First-principles data

With r²SCAN+D4, we obtain for CaTe2O5 (space group P21/c) a formation enthalpy of -1.79 eV per atom.

In experiments on TbScO3 (Pnma), the optical gap is 5.61 eV (extrapolated as a direct edge, at an unstated temperature, by spectroscopic ellipsometry, on a film). Calculations on perovskite terbium scandate (single point on the r2SCAN geometry) with r²SCANh (remark: 4f levels left out) yield a calculated bandgap of 6.03 eV.

As measured, NiFe2O4 (spinel, Fd-3m) has a highest zone-centre phonon of 700 cm⁻¹ (powder, Raman). With r²SCANh, we obtain for inverse spinel nickel ferrite (space group No. 74) (remark: without LO-TO splitting) a highest Γ-point phonon frequency of 711 1/cm.

As measured, Co3O4 (Fd-3m) has a shear modulus of 83.7 GPa (polycrystal, 295 K, resonant ultrasound spectroscopy), a Young's modulus of 219 GPa (polycrystal, 295 K, resonant ultrasound spectroscopy) and a Poisson's ratio of 0.308 (polycrystal, 295 K, resonant ultrasound spectroscopy). With r²SCAN+U, we obtain for cobalt(II,III) oxide (space group No. 227) an isotropic shear modulus of 88.8 GPa, an effective isotropic Young modulus Y of 235 GPa, a ν_iso of 0.322, an elastic modulus C11 of 302 GPa, an elastic modulus C12 of 179 GPa and an elastic modulus C13 of 179 GPa.